Hg3SSe2 (P3m1), on the lattice of Cd3SSe2 by HSE12 -> calculated direct band gap 0.243 eV
Hf2PtS2Se4 (Cm), +1% uniaxial strain along [001] by HSE06+D3(BJ) -> calculated direct band gap 1.667 eV
Ca2BiInS5 (Cmc2_1), at 2 GPa by HSE12 -> calculated direct band gap 3.086 eV
Ag3PSe4 (Pmn2_1), -1.5% biaxial strain in the (001) plane by HSE06 hybrid DFT (remark: doubtful: this method may have relaxed the cell to another structure than the given one) -> calculated direct band gap 1.361 eV, strain energy 2.359 meV atom⁻¹, half-trace of the in-plane stress tensor (compression negative) -0.961 GPa
MgGa2HfO6 (R3) by HSE06 hybrid DFT -> calculated direct band gap 5.474 eV, harmonic mean of the directional hole effective masses 2.145 m_e, median of the optical transition energies 11.53 eV
BaSrCa2Sb2O (I4mm) by r2SCAN meta-GGA -> calculated direct band gap 0.991 eV
Bi2SO5 (P1), at 5 GPa by HSE06 hybrid DFT -> calculated direct band gap 4.306 eV, harmonic mean of the directional hole effective masses 1.191 m_e
K2SnF6 (Fm-3m) by SCAN -> calculated direct band gap 6.358 eV
AgAlSe2 (P-4m2), -1.5% biaxial strain in the (001) plane by HSEsol -> calculated direct band gap 1.766 eV, median of the optical transition energies 6.408 eV [experiment: unstrained AgAlSe2 (I-42d): band gap 2.7 eV (powder, diffuse reflectance)]
HfTi7O16 (P1), +1% uniaxial strain along [001] by LAK -> calculated direct band gap 2.982 eV
Ir8Te5S7 (P1), -2.4% biaxial strain in the (001) plane by PBE0-1/3 -> calculated direct band gap 1.687 eV, median of the optical transition energies 4.665 eV
C2H7NS (Cc), at 3 GPa by HSE06+D3 -> calculated direct band gap 5.283 eV, harmonic mean of the directional hole effective masses 1.089 m_e